First-principles data

CsRbS2 [Imm2], Se substituting for S, 6.25% Se | M08-SO (remark: doubtful: the step to a band edge, which was taken from another method's bands, may not hold here) | computed largest Eg near the Fermi energy 3.941 eV | computed electronic gap between occupied and empty levels 3.941 eV
HgZn5Te6 [P-4m2] | DD-r2SCANH | computed largest Eg near the Fermi energy 1.781 eV | computed electronic gap between occupied and empty levels 1.781 eV
strontium disulfide [No. 15] | rev-vdW-DF2 | computed largest Eg near the Fermi energy 1.457 eV | computed electronic gap between occupied and empty levels 1.457 eV; vs measured: SrS2 (C2/c): band gap 2.47 eV (nanostructure, diffuse reflectance)
Cl2FRb [No. 8], point defect O_F, 1 in every 9 substituted | r2SCAN0 (remark: doubtful) | computed largest Eg near the Fermi energy 3.121 eV
Rb2Ag4S3 [C2/m] | HSE06 hybrid DFT | computed largest Eg near the Fermi energy 1.029 eV | computed electronic gap between occupied and empty levels 1.029 eV
AlIn2N7Sc4 [No. 44] | HSE06 hybrid DFT | computed largest Eg near the Fermi energy 2.410 eV | computed electronic gap between occupied and empty levels 2.410 eV
polar orthorhombic zirconia | DFT (PBEsol) | computed largest Eg near the Fermi energy 3.860 eV | computed electronic gap between occupied and empty levels 3.860 eV; vs measured: ZrO2 (phase not stated): band gap 5.8 eV (gate oxide)
α-silicon nitride [No. 159], point defect Li_Si (site 1 of 2), 1 in every 24 substituted | r2SCAN meta-GGA (remark: doubtful: the cell isn't fully relaxed) | computed largest Eg near the Fermi energy 4.338 eV | computed electronic gap between occupied and empty levels 0.287 eV; vs measured: undoped Si3N4 (P31c): optical gap 5.6 eV (powder, diffuse reflectance edge)
Cd3S2Se [No. 31], point defect Zn_Cd (next to 4 S), 1 in every 12 substituted | N12 | computed largest Eg near the Fermi energy 0.899 eV | computed electronic gap between occupied and empty levels 0.899 eV
Sb4SeTe5 [No. 160], point defect Sn_Sb (site 2 of 4), 1 in every 16 substituted | HSE06+D3(BJ) | computed largest Eg near the Fermi energy 0.423 eV | computed electronic gap between occupied and empty levels 0.000 eV
BiScSe3 [No. 160] | DSH | computed largest Eg near the Fermi energy 1.675 eV | computed electronic gap between occupied and empty levels 1.675 eV
AlGe2O7Y [No. 5], point defect Ge_i^{0}, 33 atoms per supercell | DFT-LDA | computed largest Eg near the Fermi energy 1.944 eV | computed electronic gap between occupied and empty levels 1.944 eV